When an In₂GaP₃(1 0 0) slab in I4̄m2, tetragonal (slab thickness = 4.0 Å) is calculated with DFT-PBE, the IP is 5.26 eV. When a two-dimensional structure of ordered MoS₁.₅Se₀.₅ in Pmn2₁, orthorhombic (1 layer thick) is calculated with HSE06@PBE (remark: doubtful), the IP is 6.09 eV. We ran DFT-PBEsol on a (112̄0) slab of MgSiN₂ (magnesium silicon nitride) in R3̄m, rhombohedral (slab thickness = 7.1 Å) and found that its IP is 4.16 eV. We ran DFT (LDA) on a two-dimensional structure of MoSeTe in Pm, monoclinic (2-layer) (remark: doubtful) and found that its IP is 5.14 eV. When a Ga₂AlAs₂Sb(112̄0) slab in P3m1, trigonal (slab thickness = 6.3 Å) is calculated with DFT-PBEsol, the IP is 5.04 eV. We ran HSE06@PBE on a two-dimensional structure of Mo₃S₄Se₂ in Cm, monoclinic (2-layer) (remark: doubtful) and found that its IP is 4.92 eV. Measurements on ZnSe (F-43m) find an ionisation energy of 6.82 eV (vacuum-cleaved surface). We ran PBEsol+D3(BJ) on the (10-10) surface of wurtzite ZnSe in P63mc (14.0 Å film) and found that its IP is 5.72 eV. When the (001) surface of monoclinic HfO2 in P21/c (10.5 Å film) is calculated with DFT-PBE, the IP is 7.16 eV. We ran PBE0@PBE on an ordered Ge₀.₅Si₀.₅O₂(0 1 0) slab in Cmmm, orthorhombic (slab thickness = 12.3 Å) and found that its IP is 9.54 eV. In the lab, Sb2Se3 (orthorhombic, Pbnm setting, Pnma) shows an ionisation energy of 5.13 eV ((100) face, XPS valence band edge and secondary electron cut-off). When a two-dimensional structure of orthorhombic antimony selenide (2-layer) is calculated with TPSS, the IP is 5.07 eV. When SiO2 (amorphous) is measured, the ionisation energy is 9.4 eV. When an α-quartz silica(0001) slab in P3₂21, trigonal (slab thickness = 5.5 Å) is calculated with DFT (LDA), the IP is 8.29 eV. When a two-dimensional structure of coccinite (mercuric iodide) (1 layer thick) is calculated with HSE06@PBE, the IP is 6.75 eV. Experimentally, AlN (P63mc) has an ionisation energy of 9.5 eV (air-exposed epitaxial film, unchanged after sputter and anneal, synchrotron ARUPS). When a (1 1 0) slab of AlN (aluminum nitride) in F4̄3m, cubic (slab thickness = 4.6 Å) is calculated with DFT (r2SCAN), the IP is 5.30 eV. Experimentally, MoS2 (2H monolayer, P63/mmc) has an ionisation energy of 6.02 eV (monolayer, UPS). When a two-dimensional structure of 3R-molybdenum disulfide (3-layer) is calculated with DFT (LDA) (remark: doubtful), the IP is 5.38 eV. We ran DFT-PBE on a (110) film of LiZnP (about 14 Å thick, with In for the outermost Li) and found that its IP is 3.88 eV. When an ordered GaP₀.₂₅As₀.₇₅(0 1 0) slab in Cm, monoclinic (slab thickness = 8.0 Å) is calculated with DFT (LDA), the IP is 5.20 eV. As measured, PbS (Fm-3m) has an ionisation energy of 5 eV (photoemission threshold). We ran revPBE on a (0 0 1) slab of galena (lead sulfide) (slab thickness = 8.8 Å) and found that its IP is 4.23 eV. We ran DFT (LDA) on a RbScO₂(112̄0) slab in R3̄m, rhombohedral (slab thickness = 6.4 Å) and found that its IP is 4.10 eV. When a GeSi₂(0 0 1) slab in C2/m, monoclinic (H-terminated 3.8 Å slab) is calculated with HSE06@PBE, the IP is 5.40 eV. We ran PBE+D3(BJ) on an ordered AlP₀.₆As₀.₄(112̄0) slab in R3m, rhombohedral (slab thickness = 7.9 Å) and found that its IP is 5.57 eV. When a two-dimensional structure of BiInSe₃ in R3m, rhombohedral (1 layer thick) is calculated with HSE06@PBE (remark: doubtful), the IP is 6.17 eV. We ran DFT-PBE on a (1 0 1) slab of SrFe₂As₂ (Sr-122) in I4/mmm, tetragonal (slab thickness = 3.8 Å) and found that its IP is 4.42 eV. When a zinc blende magnesium selenide(1 1 0) slab (slab thickness = 10.5 Å) is calculated with DFT-PBE, the IP is 6.13 eV. When a BaSrZn₂O₂S₂(0 1 0) slab in Amm2, orthorhombic (slab thickness = 7.7 Å) is calculated with HSEsol, the IP is 5.33 eV. We ran DFT (r2SCAN) on a two-dimensional structure of Bi₄Sb₂Te₉ and found that its IP is 5.34 eV. When a (0 1 0) slab of BaSeO₃ (barium selenite) in P2₁/m, monoclinic (slab thickness = 8.5 Å) is calculated with DFT-PBEsol, the IP is 5.98 eV. When a two-dimensional structure of ZrTi₂SnS₈ in P2, monoclinic (2-layer) is calculated with rev-vdW-DF2 (remark: doubtful: the cells may differ in a second way, such as a distortion that only some of them made, so their differences needn't come from the stated change), the IP is 6.46 eV. When a GeSi₂N₄(0 1 0) slab in P2₁/m, monoclinic (slab thickness = 5.9 Å) is calculated with DFT (r2SCAN), the IP is 6.43 eV. In experiments on WS2 (R3m), the ionisation energy is 5.74 eV (film, 1 layer). We ran PW91 on a sheet of 2H-WS2 in P63/mmc (2 layers) and found that its IP is 5.40 eV. When a (0001) slab of corundum (alumina) (slab thickness = 8.8 Å) is calculated with HSE06@PBE, the IP is 7.86 eV. Experiment gives CdSe (wurtzite, P63mc) an ionisation energy of 6.62 eV ((110) face, photothreshold). We ran DFT-PBE on a cubic cadmium selenide(1 1 0) slab in F4̄3m, cubic (slab thickness = 10.9 Å) and found that its IP is 5.67 eV. We ran PBE+D3(BJ) on a sheet of gamma-InSe in R3m (2 layers) and found that its IP is 5.62 eV.